Computed values

GGA-PBEsol predicts that Ba$_{2}$HfSnSe$_{6}$ (P$\bar{3}$m1, trigonal) has a mean atomic volume of 27.5 Å³/atom. GGA-PBEsol predicts that TaRu (P4/mmm, tetragonal) (+2% biaxial strain in the (110) plane) has a mean atomic volume of 15.7 Å³/atom. As measured, unstrained TaRu (P4/mmm) has a volume of 15.37 Å³/atom (diffraction). MACE-MPA-0 (machine-learned potential) gives ScIn$_{2}$AlO$_{6}$ (P$\bar{6}$m2, hexagonal) a mean atomic volume of 12.3 Å³/atom. PW91 predicts that MoAg (Pm-3m) has a mean atomic volume of 16.7 Å³/atom. MEAM (force field) predicts that NiMn (Amm2) (at 10 GPa) has a mean atomic volume of 11.1 Å³/atom. As measured, NiMn (P4/mmm) at ambient pressure has a volume of 11.89 Å³/atom (diffraction). MACE-MPA-0 (machine-learned potential) gives CaCdSn$_{2}$O$_{6}$ (R3, rhombohedral) a mean atomic volume of 13.7 Å³/atom. PET-OMat-S (machine-learned potential) predicts that Hf$_{2}$ZrMoN$_{4}$ (P4mm, tetragonal) has a mean atomic volume of 11.5 Å³/atom. PW91 predicts that Ba$_{2}$AgInO$_{4}$ (P4/mmm, tetragonal) has a mean atomic volume of 19.1 Å³/atom. rev-vdW-DF2 gives TiSiTe2 (Pmm2) a mean atomic volume of 25.0 Å³/atom. DFT-LDA predicts that α-SnCN$_{2}$H$_{5}$I$_{3}$ (Amm2, orthorhombic) has a mean atomic volume of 19.5 Å³/atom. In the lab, it shows a volume of 21.13 Å³/atom (340 K, diffraction). optB86b-vdW predicts that Ge$_{3}$C (P$\bar{4}$m2, tetragonal) has a mean atomic volume of 17.6 Å³/atom. DFT-LDA gives fluorite-type CoSi$_{2}$ (Fm$\bar{3}$m, cubic) a mean atomic volume of 12.3 Å³/atom. Experimentally, it has a volume of 12.87 Å³/atom (diffraction). GGA-PBE predicts that Ta$_{4}$C$_{3}$N (Fmm2, orthorhombic) has a mean atomic volume of 11.3 Å³/atom. GGA-PBE predicts that Ta (I4/mmm, tetragonal) has a mean atomic volume of 18.6 Å³/atom. When Ta (P-421m) is measured, the volume is 18.44 Å³/atom (295 K, diffraction). GGA-PBE gives Nb2CSi (Pmmn) a mean atomic volume of 14.3 Å³/atom. GGA-PBEsol predicts that wurtzite ZnTe (-3% uniaxial strain along [0001]) has a mean atomic volume of 27.5 Å³/atom. As measured, unstrained ZnTe (P63mc) has a volume of 27.59 Å³/atom (diffraction). MACE-MPA-0 (machine-learned potential) predicts that Ti2V3MoN6 (P3m1) has a mean atomic volume of 9.3 Å³/atom. PBE+SOC gives KBiTi2O6 (Fm-3m) a mean atomic volume of 12.1 Å³/atom. SevenNet-0 (machine-learned potential) gives HgZn3O4 (P3m1) a mean atomic volume of 13.7 Å³/atom. PET-OMat-S (machine-learned potential) gives HfTa$_{2}$C$_{3}$ (C2/m, monoclinic) (+3% uniaxial strain along [010]) a mean atomic volume of 11.8 Å³/atom. GGA-PBE predicts that Cu3Au-type Pt$_{3}$In has a mean atomic volume of 16.6 Å³/atom. As measured, it has a volume of 15.86 Å³/atom (diffraction). DFT-LDA predicts that HfZr$_{2}$S$_{6}$ (P$\bar{3}$m1, trigonal) (-1.2% biaxial strain in the (10-10) plane) has a mean atomic volume of 17.6 Å³/atom. GGA-PBEsol predicts that Au (Fm-3m) (at 16 GPa) has a mean atomic volume of 15.8 Å³/atom. As measured, Au (Fm-3m) at ambient pressure has a volume of 16.96 Å³/atom (diffraction). PET-OMat-S (machine-learned potential) predicts that corundum V$_{2}$O$_{3}$ (R$\bar{3}$c, rhombohedral) (remark: doubtful: it relaxed to a cell whose proportions differ from the given one's by over 8%) has a mean atomic volume of 10.7 Å³/atom. In experiments on V2O3 (R-3c), the volume is 9.88 Å³/atom (diffraction).